Simulation summary

Crystal  Symmetry  Theory  Calculated VBM–CBM gap [eV]  measured
K9SrMo5ReO24  P1  hybrid DFT (HSE06)  5.0  -
Hf-Re-Ir compound Hf12Re3Ir49  Fm-3m  hybrid DFT (HSE06)  0.0  -
copper aluminum oxide Cu3AlO6  P-1  DFT (r2SCAN)  0.7  -
copper iron oxide CuFeO2  P-1  r2SCAN+U  0.8  CuFeO2 (R-3m): band gap = 1.15 eV (optical)